DFT results

Q: What does r2SCAN give for Co2HfSi2 (I4/mmm, No. 139) (-1.5% biaxial strain parallel to (100))?
A: The electron-phonon interaction constant lambda is 0.219 and the electron mean free path λ (300 K) is 11.57 nm.

Task: estimate the r2SCAN result for ordered WGe0.5Si1.5 (Amm2, No. 38).
Answer: electron-phonon interaction constant lambda 0.088 and electron mean free path λ (300 K) 43.68 nm

Task: estimate the r2SCAN result for HfRuRhIn (F-43m, No. 216) (remark: doubtful).
Answer: electron-phonon interaction constant lambda 0.042 and electron mean free path λ (300 K) 61.54 nm

Task: estimate the PBEsol result for ordered Nb0.5Ta0.5 (Cmmm, No. 65).
Answer: electron-phonon interaction constant lambda 1.100 and electron mean free path λ (300 K) 3.036 nm
When NbTa (alloy, Im-3m) is measured, the electron–phonon coupling constant is 0.78 (by McMillan's formula, from measured Tc and Debye temperature).

Task: estimate the r2SCAN result for WZr2TiN4 (Pmm2, No. 25).
Answer: electron-phonon interaction constant lambda 0.602 and electron mean free path λ (300 K) 3.436 nm

Q: What does PBEsol give for MgZrCuAg (F-43m) (on the lattice of MgZrAuAg)?
A: The electron-phonon interaction constant lambda is 0.315 and the electron mean free path λ (300 K) is 7.211 nm.

Q: What does PBEsol give for Ba2GaSn (Amm2) (remark: doubtful)?
A: The electron-phonon interaction constant lambda is 0.860 and the electron mean free path λ (300 K) is 1.628 nm.

Task: estimate the r2SCAN result for Mo2RhCu (Pmmm, No. 47).
Answer: electron-phonon interaction constant lambda 0.639 and electron mean free path λ (300 K) 6.369 nm